{"compound": "CaPd3O4", "space_group": "Pm-3n", "method": "DFT-r2SCAN", "volume per atom [Å³/atom]": 11.9, "observed": "volume = 11.86 Å³/atom (diffraction)"}
{"compound": "Zn3In2Te6", "space_group": "R3", "method": "a fit to the RPA's screening (on r²SCAN's bands)", "range-separation parameter μ [Å⁻¹]": 1.14}
{"compound": "BaCaTi2O6", "space_group": "Amm2", "method": "TASK", "calculated offset of the lowest direct gap above the band gap from the TASK meta-GGA [eV]": 0.76}
{"compound": "YSc2N3", "space_group": "P-3m1", "method": "DFT-HSE06", "calculated direct band gap [eV]": 1.76, "calculated band gap with SOC [eV]": 0.89, "density [g/cm3]": 4.94, "E_compound − E_competing phases [meV per atom]": 54}
{"compound": "SrLaMgTaO6", "space_group": "P2_1", "method": "DFT-HSE06", "magnetic moment [Bohr magnetons per atom]": 0.00}
{"compound": "SrP", "space_group": "P-62m", "method": "DFT-r2SCAN", "volume per atom [Å³/atom]": 28.5, "observed": "volume = 28.14 Å³/atom (diffraction)"}
{"compound": "AgInS2", "space_group": "Pna21", "method": "HSE06 with spin-orbit coupling where it matters, over all directions", "electron band mass [mₑ]": 0.17}
{"compound": "MgHg4Te5", "space_group": "I-4m2", "method": "Boltzmann equation in the hybrid HSE06", "average frequency-normalised phonon broadening at 300 K at the HSE06 level [%]": 4.8}
{"compound": "Cu2ZnIn2S5", "space_group": "Cm", "system": "(20-1) face", "method": "r²SCAN+rVV10", "surface energy γ [J m⁻²]": 0.73}
{"compound": "ilmenite-type ZnSnO3", "space_group": "R-3", "method": "DFT-r2SCAN", "remark": "without LO-TO splitting", "top zone-centre optical mode [cm-1]": 633}
{"compound": "Nb2PdAl3", "space_group": "P6_3/mmc", "system": "(11-20) face", "method": "DFT-r2SCAN", "surface energy γ [J m⁻²]": 2.20}
{"compound": "HfBe2", "space_group": "P6/mmm", "system": "(10-11) surface", "method": "DFT-PBEsol", "surface energy γ [J m⁻²]": 2.13}
{"compound": "CdBeS2", "space_group": "Pna2_1", "method": "DFT-r2SCAN", "lattice thermal conductivity along the a axis at 300 K from the Boltzmann transport equation with r2SCAN [W/(m·K)]": 6.98, "κ_lat,b (300 K, BTE, r2SCAN) [W/(m·K)]": 8.35, "lattice contribution to the c-axis thermal conductivity at 300 K from Boltzmann transport theory at the r2SCAN level [W/(m·K)]": 7.67, "thermal-conductivity-weighted median phonon mean free path at 300 K from r2SCAN BTE calculations [nm]": 244.2, "isotopically pure average lattice thermal conductivity at 300 K (r2SCAN, BTE) [W/(m·K)]": 7.87, "fractional four-phonon contribution to the inverse lifetime of heat-carrying phonons at 300 K from Boltzmann transport theory at the r2SCAN level [%]": 8.3}
{"compound": "AgInTe2", "space_group": "I-42d", "method": "DFT-r2SCAN", "ΔEf [eV/atom]": -0.38, "observed": "formation enthalpy = -115 kJ/mol (at 298 K, by electromotive force measurements)"}
{"compound": "PbS2", "space_group": "Fd-3m", "system": "(311) face", "method": "DFT-r2SCAN", "surface energy γ [J m⁻²]": 0.06}
{"compound": "Na2O", "space_group": "Fm-3m", "method": "r²SCANh", "calculated direct band gap [eV]": 3.41, "density [g/cm3]": 2.50, "E_compound − E_competing phases [meV per atom]": -385, "observed": "density = 2.39 g/cm³ (298 K)"}
{"compound": "TmNiGe", "space_group": "Pnma", "method": "DFT-r2SCAN", "volume per atom [Å³/atom]": 16.9}
{"compound": "Sr2P2S6", "space_group": "P2_1/c", "system": "element: P", "method": "r²SCAN-L", "⟨σ_iso⟩ of ³¹P [ppm]": 189, "spread in σ_iso(³¹P) between sites [ppm]": 0}
{"compound": "CaMg2Bi2", "space_group": "P-3m1", "method": "DFT-HSE06", "calculated band-gap energy [eV]": 1.13}
{"compound": "Cr3MnGa2", "space_group": "P4mm", "method": "DFT-r2SCAN", "second-highest principal plasma energy divided by the highest": 1, "solar absorptance of a flat surface [%]": 47, "light transmittance τv of a layer of thickness 10 nm under daylight illumination [%]": 21, "−ε1/ε2 at 633 nm": 0.00, "R at 633 nm [%]": 49, "difference in reflectivity between polarization directions at a wavelength of 633 nm [points]": 4}
{"compound": "LaPd2Te2", "space_group": "Pnma", "method": "DFT-r2SCAN", "modulus of rigidity [GPa]": 21, "elastic modulus [GPa]": 59}
{"compound": "As3Se2", "space_group": "R-3m", "method": "anisotropic Eliashberg theory in PBEsol", "anisotropic Eliashberg Tc [K]": 1.7}
{"compound": "sodalite-type Ca4Al6O13", "method": "DFT-r2SCAN", "ΔEf [eV/atom]": -3.30}
{"compound": "Zn3BeS4", "space_group": "I-42m", "method": "r²SCAN+rVV10", "ΔEf [eV/atom]": -1.03}